Benchmark for Yb3Cu6Sn5 (Immm)

Volume. Experiment gives 19.66 Å³/atom (diffraction). Calculations give 19.34 Å³/atom with DFT-r2SCAN.